DFT results

compound & symmetry & case & theory & remark & result & expt. \\
\hline
TaMoN$_2$ (10$\bar{1}$0) surface & P$\bar{3}$m1 & 9.9 Å thick layer & PBE & doubtful: it includes the strain energy of another functional's geometry & surface formation energy 2.0 J m-2 & - \\
MnFeNi$_2$ (110) surface & P4/mmm & 5.6 Å thick layer & PBE & - & magnetic moment 2.0 Bohr magnetons per atom & - \\
ZrTiO4 & P2/c & - & HSE06 & - & calculated electronic band gap 4.4 eV & ZrTiO4 (alloy, Pbcn): band gap 3.65 eV (diffuse reflectance at room temperature) \\
GaBP$_2$ & R3m & S dopant on a P site (S$_\text{P}$) (next to 3 B and 1 Ga), +1.6% biaxial strain in the (0001) plane (cubic {111}), 1 in 14 substituted & LDA & doubtful: the moment doesn't fit the electron count, so bands are partly filled on this k-mesh & M$_{tot}$ per cell 0.777 μ_B; maximum spin magnetic moment on a single atom 0.072 μ_B & - \\
PdAu (10$\bar{1}$0) surface & R$\bar{3}$m & 4.1 Å thick layer & revPBE & - & DOS near E$_F$ (about ±0.2 eV) 0.940 states/eV per atom & - \\
B2 cobalt monosilicide & - & Ru dopant on a Co site (Ru$_\text{Co}$), substitution level 1/16 & r2SCAN & doubtful: the average over energy may be far from the value at the Fermi level itself, and can even change the other way & DOS near E$_F$ (about ±0.4 eV) 0.268 states/eV per atom; near-E$_F$ spin polarization -8.13 % & - \\
PbZnSSe (11$\bar{2}$0) surface & P3m1 & 3.9 Å thick layer & LDA & doubtful: the cells may differ in a second way, such as a distortion that only some of them made, so their differences needn't come from the stated change & surface formation energy 0.1 J m-2 & - \\
SnPbSeTe & P4/nmm & - & LAK & doubtful: it includes the strain energy of another functional's geometry & formation energy per atom -0.4 eV per atom & - \\
InAlO$_3$ & Cm & - & LDA & - & formation energy per atom -2.5 eV per atom & - \\
ordered Sr$_{0.5}$Ca$_{0.5}$H$_2$ & - & film with its surfaces parallel to the (010) planes, ~14 Å thick, indexed on the ordered crystal's axes, outermost H replaced by Br & HSE06 & - & IP 6.5 eV & - \\
AgAlTe2 & I-42d & (110) surface, 13.2 Å film & PBEsol+D3(BJ) & - & IP 5.2 eV & - \\
ordered GaP$_{0.75}$As$_{0.25}$ & P$\bar{4}$m2 & neutral P-site vacancy (V$_\text{P}$) (site 2 of 2), pure-element reservoirs, 32-atom supercell & PET-OMat-S (machine-learned potential) & - & energy of formation 3.1 eV & - \\
YHf$_2$B$_6$ & R$\bar{3}$m & - & PET-OMAD-S (machine-learned potential) & - & bulk modulus B$_0$ 208 GPa & - \\
ZrWC$_2$ & P$\bar{6}$m2 & - & MACE-MPA-0 (machine-learned potential) & - & Hill shear modulus 139.7 GPa; VRH Young's modulus 362.9 GPa; elastic stiffness coefficient c$_{11}$ 496.7 GPa; elastic stiffness coefficient c$_{12}$ 193.3 GPa; elastic stiffness coefficient c$_{13}$ 230.9 GPa; elastic stiffness coefficient c$_{33}$ 410.0 GPa & - \\
SnPbGe2Si2 & P1 & - & PBE & - & DOS near E$_F$ (about ±0.4 eV) 0.223 states/eV per atom & - \\
chalcopyrite copper gallium selenide & I$\bar{4}$2d & - & r2SCAN & doubtful: it includes the strain energy of another functional's geometry & formation energy per atom -0.6 eV per atom & formation enthalpy -316.6 kJ/mol \\
TiAu$_4$ (001) surface & I4/m & 7.9 Å thick layer & WC & doubtful: it includes the strain energy of another functional's geometry & surface formation energy 1.7 J m-2 & - \\
cobalt monoboride (100) surface & Pnma & 7.6 Å thick layer & PBEsol & - & mean nearest-neighbour distance 1.924 Å; film thickness t from the outermost nuclear positions 6.578 Å; minimum interatomic distance 1.808 Å & - \\
Li$_3$AgCl$_3$Br (100) surface & I4mm & 7.8 Å thick layer & PBEsol & - & CBM depth below vacuum 3.1 eV & - \\
CdSnS2 & R3m & sheet, 2 layers & PBE0@PBE & doubtful & IP 7.3 eV & - \\
AuCuSn$_2$ (001) surface & Pnnm & 4.4 Å thick layer & optB88-vdW & - & electron work function 4.5 eV & - \\
ordered W$_{0.25}$Mo$_{0.75}$S$_{1.5}$Se$_{0.5}$ & P$\bar{6}$m2 & neutral W-on-Mo antisite defect (W$_\text{Mo}$) (site 1 of 2), pure-element reservoirs, 36-atom supercell & LDA & doubtful: it includes the strain energy of another functional's geometry & energy of formation 0.2 eV & - \\
zinc-blende gallium(III) phosphide (110) surface & - & 3.8 Å thick layer & PBEsol & - & surface formation energy 0.7 J m-2 & surface energy 1.9 J/m² (zinc-blende, (110) face) \\
GaAlBAs3 & P3m1 & neutral Al-on-Ga antisite, 24-atom cell & SCAN & - & calculated largest gap near E$_F$ 0.602 eV; calculated ε(lowest unoccupied) − ε(highest occupied) 0.602 eV & - \\